Calculated properties

With AM05, we obtain for Ag substituting for Si in hexagonal Co3Si (cobalt silicide) (space group P63/mmc) (1/6 substitution) (remark: doubtful: the cells may be in different spin or electronic states, so their differences needn't come from the stated change) a near-Fermi-level density of states (DOS, window half-width ≈ 0.4 eV) of 1.328 states/eV per atom. Calculations on a neutral Ga-site vacancy (site 1 of 7) in triclinic InGa7Te2Se6 (space group P1) (periodic cell with 32 atoms) with MS1 (remark: doubtful: the moment doesn't fit the electron count, so bands are partly filled on this k-mesh) yield a M_tot per cell of 0.557 μ_B and a maximum site-projected spin moment of 0.048 μ_B. With r2SCAN, we obtain for SrCuRhSb2 (space group P4/nmm) a near-Fermi-level density of states (DOS, window half-width ≈ 0.2 eV) of 0.402 states/eV per atom. With HSE06, we obtain for triclinic BeZn2Hg2Te5 (beryllium zinc mercury telluride) (space group P1) a calculated band gap Eg of 1.56 eV. Calculations on the (10-10) surface plane of hexagonal intermetallic LuAuIn (space group P-62m) (6.7 Å slab) with r2SCAN yield an average nearest-neighbor distance of 2.862 Å, a distance between the top and bottom atomic planes of the slab of 5.051 Å and a shortest interatomic distance of 2.794 Å. With r2SCAN, we obtain for the (10-11) surface plane of rhombohedral intermetallic Ag5Al2 (space group R-3m) (7.5 Å slab) (remark: doubtful: the cells may differ in a second way, such as a distortion that only some of them made, so their differences needn't come from the stated change) a surface energy σ of 1.00 J/m2. With HSE06, we obtain for PdAl3 (space group Pnma) (remark: doubtful: it includes the strain energy of another functional's geometry) an E_f of -0.58 eV atom⁻¹. With PET-OMat-S (machine-learned potential), we obtain for Sn substituting for In (site 2 of 3) in hexagonal intermetallic Ni6AuIn4Bi (space group P-6m2) (1/12 substitution) a substitution energy of -0.11 eV. With HSE06+D3(BJ), we obtain for monoclinic Zr2VTe6 (zirconium vanadium telluride) (space group C2/m) a near-Fermi-level density of states (DOS, window half-width ≈ 0.4 eV) of 0.233 states/eV per atom, a spin polarization near EF of 15.43 % and a maximum site-projected spin moment of 2.036 μ_B. Calculations on a neutral O-site vacancy (site 1 of 5) in monoclinic Ba2OsHO6 (space group Cm) (periodic cell with 30 atoms) with HSEsol (remark: not the ground state; doubtful) yield a calculated widest gap in the density of states around EF of 1.351 eV. With PBEsol+DMFT, we obtain for the (001) surface plane of cubic YFeF6 (yttrium iron fluoride) (space group Fm-3m) (4.1 Å slab) a largest long-lived d-shell local moment in the paramagnetic state of 4.797 μ_B and a largest instantaneous d-electron local moment of 4.816 μ_B. Calculations on orthorhombic Rb2KV3Cl18 (rubidium potassium vanadium chloride) (space group Imm2) with SevenNet-0 (machine-learned potential) yield a VRH shear modulus G of 2.42 GPa, a Hill-averaged Young's modulus of 6.65 GPa, a largest normal-mode wavenumber at the simulation cell's Brillouin-zone center of 331.0 cm-1, a ΔE_mix vs. F-43m KVCl6 and F-43m RbVCl6 of -0.041 meV per atom, a ν (Hill average) of 0.376 and a longitudinal wave velocity of the polycrystalline aggregate of 2.354 km s⁻¹. With AM05, we obtain for a neutral Sb-site vacancy in trigonal Sc6WSb2 (scandium tungsten antimonide) (space group P31m) (supercell size: 27 atoms, reference: pure elements) (remark: doubtful: it includes the strain energy of another functional's geometry) a formation enthalpy of 3.87 eV. With PBEsol, we obtain for Zr3PtNi2Zn3 (space group P-62m) (remark: without LO-TO splitting) a maximum zone-center phonon frequency (no LO-TO splitting) of 236 cm-1. Calculations on neutral Pb on the Sn site (next to 3 Se) in monoclinic PbSnSSe (space group Pm) (supercell size: 32 atoms, reference: pure elements) with PET-OMat-S (machine-learned potential) (remark: doubtful: it includes the strain energy of another functional's geometry) yield a formation enthalpy of -0.04 eV. Calculations on monoclinic Nb2Ti3C5 (niobium titanium carbide) (space group C2/m) with r2SCAN+SOC yield a near-Fermi-level density of states (DOS, window half-width ≈ 0.4 eV) of 0.273 states/eV per atom. With HSE06, we obtain for cubic intermetallic NiSn2 (space group Fm-3m) a mean atomic volume of 20.1 Å3/atom. With WC, we obtain for a neutral S interstitial in monoclinic CdZn5S5Se (space group Cm) (supercell size: 36 atoms, reference: pure elements) (remark: doubtful: it includes the strain energy of another functional's geometry) a formation enthalpy of 1.52 eV. Calculations on Cl substituting for S (site 1 of 2) in monoclinic Ag2Al2S3Te (space group C2) (1/12 substitution) with r2SCAN+rVV10 yield a calculated widest gap in the density of states around EF of 1.698 eV and a calculated occupied-unoccupied gap of 0.000 eV. Calculations on monoclinic Cd2Zn4S2TeSe3 (space group Cm) with r2SCAN yield a calculated band gap Eg of 1.29 eV. Measurements on VMoO5 (P4/n) find an ordered moment of 0.41 μB (for V, 2 K, neutron powder diffraction). With v2-sregTM, we obtain for tetragonal VMoO5 (vanadium molybdenum oxide) (space group P4/n) a near-Fermi-level density of states (DOS, window half-width ≈ 0.4 eV) of 0.125 states/eV per atom, a spin polarization near EF of 33.32 % and a maximum site-projected spin moment of 0.799 μ_B. Calculations on Br substituting for S in BSF (space group Amm2) (1 in 8) with r2SCAN+rVV10 (remark: doubtful: the moment doesn't fit the electron count, so bands are partly filled on this k-mesh) yield a M_tot per cell of 0.843 μ_B and a maximum site-projected spin moment of 0.052 μ_B. Calculations on the (10-10) surface plane of hexagonal Ti6Bi2P (titanium bismuth phosphide) (space group P-62m) (12.5 Å slab) with r2SCAN yield a surface energy σ of 1.16 J/m2. With MACE-MPA-0 (machine-learned potential), we obtain for cubic Fe2CoGe (iron cobalt germanide) (space group F-43m) a longitudinal wave velocity of the polycrystalline aggregate of 6.045 km s⁻¹, a shear sound speed (polycrystalline) of 3.043 km s⁻¹ and a Debye temperature ΘD from the average sound velocity of 445.8 K. Calculations on Hf5NbRh4 (space group P4/mmm) with PBEsol yield a compression modulus of 179 GPa. Experiment gives Au (Fm-3m) a work function of 5.22 eV. With PBEsol, we obtain for the (11-20) surface plane of hcp Au (8.5 Å slab) a work function Φ of 5.09 eV. Calculations on a neutral Zn interstitial in hexagonal intermetallic BaZnGa (space group P-6m2) (supercell size: 24 atoms, reference: pure elements) with r2SCAN yield a formation enthalpy of 0.30 eV. Calculations on monoclinic CdPbHg6Se8 (cadmium lead mercury selenide) (space group Pm) with sX-LDA (remark: doubtful: it includes the strain energy of another functional's geometry) yield a ΔE_mix vs. Pmn21 CdHg3Se4 and Pmn21 PbHg3Se4 of 3.205 meV per atom. With r2SCAN, we obtain for Ag substituting for Rh (site 4 of 5) in monoclinic Rh10GeAs4 (space group C2/m) (1/30 substitution) an a-axis lattice constant of 6.980 Å, a unit cell dimension b of 4.029 Å, a cell length c of 16.65 Å, a mean dopant–neighbour distance over the 4 closest atoms of 2.614 Å and a change in average atomic volume of 0.567 %. Calculations on tetragonal intermetallic Hf4CuZn (space group P4/mmm) with vdW-DF yield a near-Fermi-level density of states (DOS, window half-width ≈ 0.2 eV) of 0.732 states/eV per atom. Calculations on trigonal ordered Sn0.4375Ge0.4375Si0.125 (space group P3m1) with r2SCAN yield an a-axis lattice constant of 4.267 Å and a cell length c of 28.02 Å. With rMS-RPBEl, we obtain for orthorhombic intermetallic LuPtAl (space group Pnma) a near-Fermi-level density of states (DOS, window half-width ≈ 0.4 eV) of 0.466 states/eV per atom.